First-principles data

- Cd4SrO5 (cadmium strontium oxide) (space group #87): WC lowest Γ-point phonon frequency excluding acoustic modes (imaginary reported as negative) 115.3 cm⁻¹
- CaCdOS (space group #186): r²SCAN lowest Γ-point phonon frequency excluding acoustic modes (imaginary reported as negative) 49.13 cm⁻¹, ⟨ε_∞⟩ 4.586, mean long-wavelength refractive index 2.141, optical birefringence (extraordinary minus ordinary) -0.047
- Cd4S3Te (space group #38): PET-MAD-S 1.6 (machine-learned potential) lowest Γ-point phonon frequency excluding acoustic modes (imaginary reported as negative) 32.10 cm⁻¹
- Fe9Ge (iron germanide) (space group #12), external pressure of 10 GPa: GGA-PBEsol lowest Γ-point phonon frequency excluding acoustic modes (imaginary reported as negative) 149.9 cm⁻¹
- fluorite CeO2, +1.5% (111) biaxial strain: GGA-PBEsol lowest Γ-point phonon frequency excluding acoustic modes (imaginary reported as negative) 263.4 cm⁻¹, average κ_L at 300 K 13.05 W/(m·K), in-plane (⊥ c) lattice thermal conductivity at 300 K 12.45 W/(m·K), κ_L along the c axis at 300 K 14.25 W/(m·K), directionally averaged lattice thermal conductivity at 300 K without isotope scattering 13.07 W/(m·K); vs experiment: unstrained CeO2 (Fm-3m): thermal conductivity = 14.1 W/(m K) (polycrystal, 95% dense, 295 K), thermal conductivity = 12 W/(m K) (300 K, technical insulator ceramic, not fully dense), thermal conductivity = 11.5 W/(m K) (ceramic, 311 K, not fully dense, bulk density 6.20 g/cm3, high vacuum apparatus)
- Au2SiSe3 (space group Imm2): r²SCAN lowest Γ-point phonon frequency excluding acoustic modes (imaginary reported as negative) -31.50 cm⁻¹
- KAgC2 (potassium silver carbide) (space group #123): r²SCAN lowest Γ-point phonon frequency excluding acoustic modes (imaginary reported as negative) 62.78 cm⁻¹
- Ba3Sr3P3ICl2 (space group Cm), -1.2% biaxial strain in the (001) plane: PET-OMat-S (machine-learned potential) lowest Γ-point phonon frequency excluding acoustic modes (imaginary reported as negative) 52.80 cm⁻¹
- HfZrTa2Ge2 (hafnium zirconium tantalum germanide) (space group #107), +1% axial strain along [110] at fixed cross-section: GGA-PBEsol lowest Γ-point phonon frequency excluding acoustic modes (imaginary reported as negative) 96.98 cm⁻¹
- Ru-Ir-Cu compound RuIr2Cu (space group #123): HSE lowest Γ-point phonon frequency excluding acoustic modes (imaginary reported as negative) 116.5 cm⁻¹
- InGaP2O8 (space group C2): DFT-LDA lowest Γ-point phonon frequency excluding acoustic modes (imaginary reported as negative) 63.62 cm⁻¹
- SrPt5 (space group P6/mmm), -2.4% biaxial strain in the (10-10) plane: GGA-PBEsol lowest Γ-point phonon frequency excluding acoustic modes (imaginary reported as negative) 63.88 cm⁻¹
- CrB2 (chromium boride) (space group #166): MACE-MPA-0 (machine-learned potential) lowest Γ-point phonon frequency excluding acoustic modes (imaginary reported as negative) 246.9 cm⁻¹
- Hf4O (space group Pm-3m): DFT-LDA lowest Γ-point phonon frequency excluding acoustic modes (imaginary reported as negative) 118.5 cm⁻¹
- CsIF6 (space group #148): GGA-PBEsol lowest Γ-point phonon frequency excluding acoustic modes (imaginary reported as negative) 31.90 cm⁻¹, ⟨ε_∞⟩ 2.351, mean long-wavelength refractive index 1.533, optical birefringence (extraordinary minus ordinary) 0.022
- Nb-Ru-Cu compound Nb3Ru4Cu (space group #139): HSE lowest Γ-point phonon frequency excluding acoustic modes (imaginary reported as negative) 107.4 cm⁻¹
- SrPbSSe (space group #123): GGA-PBEsol lowest Γ-point phonon frequency excluding acoustic modes (imaginary reported as negative) -32.42 cm⁻¹
- ZnSiN2 (space group #122), +3% biaxial (110) strain at constant perpendicular cell length: PET-MAD-S 1.6 (machine-learned potential) lowest Γ-point phonon frequency excluding acoustic modes (imaginary reported as negative) 172.5 cm⁻¹
- Li2PbF6 (lithium lead fluoride) (space group #162): SevenNet-l3i5 (machine-learned potential) lowest Γ-point phonon frequency excluding acoustic modes (imaginary reported as negative) 131.5 cm⁻¹
- Sc-Hf-Cu compound Sc4HfCu (space group #123): PET-OMat-S (machine-learned potential) lowest Γ-point phonon frequency excluding acoustic modes (imaginary reported as negative) 57.72 cm⁻¹
- CsS (cesium sulfide) (space group #187): GGA-PBEsol lowest Γ-point phonon frequency excluding acoustic modes (imaginary reported as negative) 54.41 cm⁻¹, average κ_L at 300 K 0.470 W/(m·K), in-plane (⊥ c) lattice thermal conductivity at 300 K 0.539 W/(m·K), κ_L along the c axis at 300 K 0.334 W/(m·K), directionally averaged lattice thermal conductivity at 300 K without isotope scattering 0.470 W/(m·K)
- InAl2As2P (space group #156): r²SCAN lowest Γ-point phonon frequency excluding acoustic modes (imaginary reported as negative) 54.97 cm⁻¹
- Y2AgC (yttrium silver carbide) (space group #166): GGA-PBEsol lowest Γ-point phonon frequency excluding acoustic modes (imaginary reported as negative) 83.20 cm⁻¹
- NiAs-type AlP, external pressure of 8 GPa: r²SCAN lowest Γ-point phonon frequency excluding acoustic modes (imaginary reported as negative) 219.8 cm⁻¹